Simulation summary

- Al1 Be1 Ga1 N4 Si1 (I4̄, No. 82): DFT-r2SCAN elastic shear modulus 148 GPa, Young's modulus (Y) 363 GPa
- C3 In1 K5 N6 (P1, No. 1): r2SCAN+rVV10 elastic shear modulus 12 GPa, Young's modulus (Y) 33 GPa
- Ca3 Cs4 I10 (I4/mmm, No. 139): r2SCAN+rVV10 elastic shear modulus 7 GPa, Young's modulus (Y) 18 GPa
- La1 P2 Pt6 Sr1 (P4mm, No. 99): DFT-r2SCAN elastic shear modulus 55 GPa, Young's modulus (Y) 149 GPa
- Sc2VC2 (P-3m1): DFT-r2SCAN elastic shear modulus 70 GPa, Young's modulus (Y) 176 GPa
- Ca1 Mg3 Te4 (R3̄m, No. 166): DFT-r2SCAN elastic shear modulus 24 GPa, Young's modulus (Y) 62 GPa
- Ag1 Al2 As2 In1 S2 (P4̄m2, No. 115): r2SCAN+rVV10 elastic shear modulus 25 GPa, Young's modulus (Y) 67 GPa
- Au1 Br32 Cl16 Sr16 Tl15 (Cm, No. 8): r2SCAN+rVV10 elastic shear modulus 9 GPa, Young's modulus (Y) 24 GPa
- F4 La2 Li1 O8 Ta2 Y1 (P1̄, No. 2): DFT-r2SCAN elastic shear modulus 50 GPa, Young's modulus (Y) 132 GPa
- SrHfN2 (P63/mmc): DFT-r2SCAN elastic shear modulus 117 GPa, Young's modulus (Y) 283 GPa
- Ti33N40 (P-1): DFT-r2SCAN elastic shear modulus 178 GPa, Young's modulus (Y) 433 GPa
- Co3 Fe9 Hf2 Zr4 (P3̄m1, No. 164): DFT-r2SCAN elastic shear modulus 78 GPa, Young's modulus (Y) 200 GPa
- Ba2Y2Ni4Ir3 (C2/m): DFT-r2SCAN elastic shear modulus 23 GPa, Young's modulus (Y) 59 GPa
- Cs2Sc18S21 (P-62m): r2SCAN+rVV10 elastic shear modulus 42 GPa, Young's modulus (Y) 107 GPa
- Ca3 La2 Sb9 Th4 (Immm, No. 71): DFT-r2SCAN elastic shear modulus 33 GPa, Young's modulus (Y) 84 GPa
- chalcopyrite CdGeAs₂: r2SCAN+rVV10 elastic shear modulus 31 GPa, Young's modulus (Y) 80 GPa; vs lab value: shear modulus = 29.5 GPa, Young's modulus = 74 GPa
- Ce2ZrO6 (C2/c): DFT-r2SCAN elastic shear modulus 72 GPa, Young's modulus (Y) 187 GPa
- N1 Ru1 W2 (P6₃/mmc, No. 194): DFT-r2SCAN elastic shear modulus 154 GPa, Young's modulus (Y) 403 GPa
- Bi9 Lu6 Pb1 Te24 (R3m, No. 160): r2SCAN+rVV10 elastic shear modulus 17 GPa, Young's modulus (Y) 44 GPa
- Hg2Zn3Sn5P10 (Fdd2): r2SCAN+rVV10 elastic shear modulus 39 GPa, Young's modulus (Y) 98 GPa
- Cu1 F3 Tl1 (I4/mcm, No. 140): DFT-r2SCAN elastic shear modulus 23 GPa, Young's modulus (Y) 60 GPa
- Al1 As1 Be2 Ga1 Sb1 Te2 (R3m, No. 160): r2SCAN+rVV10 elastic shear modulus 40 GPa, Young's modulus (Y) 98 GPa
- Hf7 O16 Sn1 (P1, No. 1): DFT-r2SCAN elastic shear modulus 103 GPa, Young's modulus (Y) 267 GPa
- Ir1 Pd2 Sb1 Te2 (Pnma, No. 62): DFT-PBEsol elastic shear modulus 32 GPa, Young's modulus (Y) 88 GPa